DFT results

According to r2SCAN, Ga2S3 (P21/c) has a V/N of 23.5 Å³ per atom. Experimentally, Ga2S3 (Cc) has a volume of 21.34 Å³/atom (294 K, diffraction).

At the r2SCAN level, Ti2MnAg (P4/mmm) shows a spectral position of the reflectivity minimum of 510 nm and a R at the reflectance dip of 50 %.

At the r2SCAN+rVV10 level, C13H20O3 (P-1) shows a nearest-neighbour bond length d(H–O) of 0.98 Å, a nearest-neighbour bond length d(C–H) of 1.09 Å, a nearest-neighbour bond length d(C–O) of 1.22 Å and a minimum C–C interatomic distance of 1.50 Å.

According to r2SCAN, RhIrCuSn (F-43m) has an electronic DOS at the Fermi energy of 0.35 per eV per atom.

According to r2SCAN, Ti2NbAl5 (I4/mmm) has an interband part of Im ε(ω) at a photon energy of 0.5 eV of 53, an interband part of Im ε(ω) at a photon energy of 0.75 eV of 27, an interband part of Im ε(ω) at a photon energy of 1 eV of 26, an interband part of Im ε(ω) at a photon energy of 1.25 eV of 22, an interband part of Im ε(ω) at a photon energy of 1.5 eV of 25 and an interband part of Im ε(ω) at a photon energy of 2 eV of 26.

At the r2SCAN level, SrRuGa3 (C2/m) shows a shear modulus G of 42.7 GPa, a modulus of elasticity of 110 GPa, a Poisson's coefficient ν of 0.29, a mass per unit volume of 6.54 g cm⁻³, an incompressibility K of 84.6 GPa and a universal anisotropy index A^U of 1.3.

At the r2SCAN+U level, FrCe2Br8 (P-1) shows a μ_0M_s of 0.027 T.

At the r2SCAN level, MoAlSi (P3212) shows an absorption cross section per particle volume (C_abs/V) for a small sphere immersed in water, 400 to 700 nm of 7.8 μm²/μm³ and an absorption cross section per particle volume (C_abs/V) for a small sphere immersed in water, 700 to 1350 nm of 4.2 μm²/μm³.

According to r2SCAN+U, Pb3Fe2(PO4)4 (P21/c) has a Pb 6s orbital occupancy per atom of 1.9, a lead 6s band centre (filled states only, valence band top at zero) of -5.05 eV, a Pb 6p orbital occupancy per atom of 0.8, a lead 6p band centre (filled states only, valence band top at zero) of -3.27 eV, a Fe 3d orbital occupancy per atom of 5.6 and an iron 3d band centre (filled states only, valence band top at zero) of -5.85 eV.

According to r2SCAN, CrFe14Ge (Cmmm) has a Ge 4p orbital occupancy per atom of 3.4 and a band center ε_4p − EF of occupied Ge states of -4.61 eV.

At the r2SCAN level, La2HfRh4As3 (P-4m2) shows a reflectance at 450 nm of 47 %, a reflectance at 550 nm of 44 %, a reflectance at 633 nm of 48 % and a reflectance at 650 nm of 48 %.

At the r2SCAN+rVV10 level, KAuS (Cmcm) shows a me* (DOS) of 0.77 mₑ, a CB effective density of states at 300 K of 1.7e+19 cm⁻³, a gap to the next-higher conduction band of 0.11 eV, a hole eff. mass of 1.1 mₑ, an effective hole mass for density of states calculations of 1.2 mₑ and a 300 K effective density of valence-band states NV of 3.4e+19 cm⁻³.

According to r2SCAN, Li16Nb2ON8 (R-3) has an electron band mass of 1.20 mₑ.

According to r2SCAN, La4Ir3 (C2/m) has a V/N of 28.7 Å³ per atom.

At the r2SCAN level, CaScSe2 (R-3m) shows a Ca 3d projected DOS at the Fermi level (states/eV per Ca atom) of 0.27, a Sc 3d projected DOS at the Fermi level (states/eV per Sc atom) of 1.41 and a Se 4p projected DOS at the Fermi level (states/eV per Se atom) of 0.055.

At the r2SCAN level, CoIrZnGa (F-43m) shows a nearest-neighbour bond length d(Co–Ga) of 2.56 Å, a nearest-neighbour bond length d(Co–Zn) of 2.56 Å and a nearest-neighbour bond length d(Ir–Zn) of 2.56 Å.